Simulation summary

With GLLB-SC, we obtain for an atomically thin sheet of rhombohedral S2 Sn1 Zn1 in R3m, no. 160 (2 layers) a calculated band gap of 2.37 eV.
As measured, bulk Si (cubic, Fd-3m) has a band gap of 1.11 eV. With HSE06@PBE, we obtain for monoclinic Si(110) in C2/m, no. 12 (6.5 Å film, hydrogen-capped) a calculated band gap of 2.80 eV.
With PBE+D3(BJ), we obtain for a neutral Al self-interstitial in purple gold (AuAl2) (24-atom cell) an electronic DOS in a window of about ±0.4 eV centered on the Fermi energy of 0.243 states/eV per atom.
With PET-OMAD-S (machine-learned potential), we obtain for the (001) surface of MoOSe in P213 (11.1 Å film) (remark: doubtful: the cells may differ in a second way, such as a distortion that only some of them made, so their differences needn't come from the stated change) a surface energy γ of 0.03 J/m2.
With PBE+D3(BJ), we obtain for hexagonal Al1 In1 N6 Sr6 in P-6, no. 174 (remark: doubtful) a directional harmonic mean hole mass ⟨1/mh*⟩⁻¹ of 1.593 m0.
Experimentally, GeS (orthorhombic (GeS-type, Pnma)) has an ionisation energy of 5.7 eV (photoemission). With r²SCAN, we obtain for an atomically thin sheet of orthorhombic GeS in Pnma, no. 62 (1 layer) an ionization energy of 5.12 eV.
With r²SCAN, we obtain for rhombohedral Al2 Ga1 O6 Sc1 in R3, no. 146 (remark: doubtful: it includes the strain energy of another functional's geometry) a mixing enthalpy with respect to R3c ScAlO3 and R3c GaAlO3 of 14.71 meV per atom.
With r²SCAN, we obtain for tetragonal Li3 P1 S4(100) in I-42m, no. 121 (13.9 Å film) an ionization energy of 5.96 eV.
Measurements on Pd1 Sn4 (Ccce) find a volume of 23.55 Å³/atom (diffraction). Calculations on orthorhombic Pd1 Sn4 in Ccce, no. 68 with PET-OMat-S (machine-learned potential) yield a mean atomic volume of 24.9 A^3/atom.
With PBEsol, we obtain for orthorhombic N3 Sc2 Y1(010) in Immm, no. 71 (6.9 Å film) a surface energy γ of 1.21 J/m2.
With PBE, we obtain for a (110) film of SiO2 (about 12 Å thick, with Se for the outermost O) a mean nearest-neighbour (NN) spacing of 1.826 Å, a vertical height h between the lowest and highest atoms of 13.26 Å and a shortest interatomic distance between a substituted site and the remainder of the film of 2.401 Å.
With PBE, we obtain for orthorhombic O8 Ti2 V1 Zr1 in C222, no. 21 (remark: doubtful: the cell and its end members may not have kept one structure) a mixing enthalpy with respect to I-4m2 TiVO4 and I-4m2 TiZrO4 of 23.29 meV per atom.
With WC, we obtain for trigonal Ge1 Pb3 Sn2(11-20) in P3m1, no. 156 (9.5 Å film) (remark: doubtful: it includes the strain energy of another functional's geometry) a surface energy γ of 0.51 J/m2.
With LDA (VWN), we obtain for Ba6N2BiAs in Fm-3m (remark: doubtful: it includes the strain energy of another functional's geometry) a mixing enthalpy with respect to Pm-3m Ba3NBi and Pm-3m Ba3NAs of 5.418 meV per atom.
With HSE06@PBE, we obtain for chalcopyrite-type ZnSiP2(110) (9.6 Å film) an ionization energy of 6.06 eV.
Calculations on an atomically thin sheet of monoclinic Bi3 Sb1 Se1 Te5 in Cm, no. 8 (3 layers) with HSE06 (remark: doubtful) yield an ionization energy of 4.89 eV.
Calculations on a neutral H interstitial defect in tetragonal Ag1 Ga2 in P4/mmm, no. 123 (24-atom cell, Ga-rich) with PBE yield an E_form of 0.82 eV.
Calculations on hexagonal In1 Mn1 O3 in P6_3/mmc, no. 194 with PBEsol (remark: not the ground state) yield a lattice parameter a of 3.356 Å and a cell parameter along the c axis of 11.74 Å.
Calculations on a neutral Ge-on-Si antisite defect (site 2 of 4) in monoclinic C3 Ge2 Si4 Sn1 in Cm, no. 8 (30-atom cell, from the pure elements) with WC (remark: doubtful: it includes the strain energy of another functional's geometry) yield an E_form of 0.35 eV.
Experimentally, Te4 Ti1 Zr1 (P2/m) has c = 6.55 Å (X-ray diffraction, on the paper's own axes). With PBE+D3(BJ), we obtain for monoclinic Te4 Ti1 Zr1 in P2/m, no. 10 a lattice parameter a of 6.426 Å, a lattice constant b of 3.773 Å, a cell parameter along the c axis of 6.570 Å, a calculated density of 6.770 g/cm^3, a mean nearest-neighbour (NN) spacing of 2.788 Å and a cell angle beta (conventional cell) of 90.14 deg.
Calculations on a neutral Zn-on-Pd antisite defect (site 2 of 2) in hexagonal Hg1 Pd6 Zn1 in P-6m2, no. 187 (24-atom cell) with LDA yield an average outward breathing displacement of the defect's nearest neighbours of -0.019 Å and a largest atomic shift in the host crystal of 0.119 Å.
With PET-OMat-S (machine-learned potential), we obtain for a Ga-on-Si substitution (site 3 of 4) in tetragonal Si7 Sn1 in P-4m2, no. 115 (1 in 28) a substitution energy of 0.23 eV.
Calculations on a neutral Ag vacancy in tetragonal Ag2 Ba1 O2 in I4_1/amd, no. 141 (30-atom cell) with r2SCAN+rVV10 yield a calculated largest energy gap near the Fermi level of 2.243 eV and a calculated E_gap (HOMO-LUMO) of 0.000 eV.
With r2SCAN+D3(BJ), we obtain for a N-on-O substitution in double perovskite Ba2ZnMoO6 (1 in 24) (remark: doubtful) a net μ_spin per cell of 1 Bohr magnetons.
With PBEsol, we obtain for tetragonal C3 Si1 in P-4m2, no. 115 (remark: doubtful: the cell and its end members may not have kept one structure) an alloy formation energy referenced to the Fd-3m phases of carbon and silicon of 403.6 meV per atom.
Calculations on a neutral Si vacancy in tetragonal O4 Si1 Sn1 in P-42_1m, no. 113 (24-atom cell, from the pure elements) with PBEsol yield an E_form of 13.90 eV.
Calculations on a (100) surface slab of Ba1 Si1 (about 8 Å thick) with PBEsol yield a workfunction of 3.10 eV.
With PBEsol, we obtain for tetragonal Ba4 Cl1 F4 I3 in I4mm, no. 107 a heat of formation of -3.07 eV atom⁻¹.
When As2 Ni1 (β, rammelsbergite, marcasite type, Pnnm) is measured, the band gap is 0.05 eV (ceramic, thermal gap, approximate, from data at 400-500 K, resistivity vs temperature). Calculations on monoclinic As2 Ni1 in C2/c, no. 15 with PBE yield a calculated band gap of 0.30 eV.
Calculations on hexagonal Ni1 Pd1 Si1(10-10) in P-62m, no. 189 (16.0 Å film) with PBE yield a workfunction of 4.70 eV.
Calculations on Sb substituting for W in a sheet of WSeTe (1 in 12) with PW91 (remark: doubtful) yield a workfunction of 4.93 eV.
With HSE06+D3(BJ), we obtain for orthorhombic Ca1 H4 Sr1 in Pmc2_1, no. 26 a calculated direct gap Eg,dir of 4.910 eV.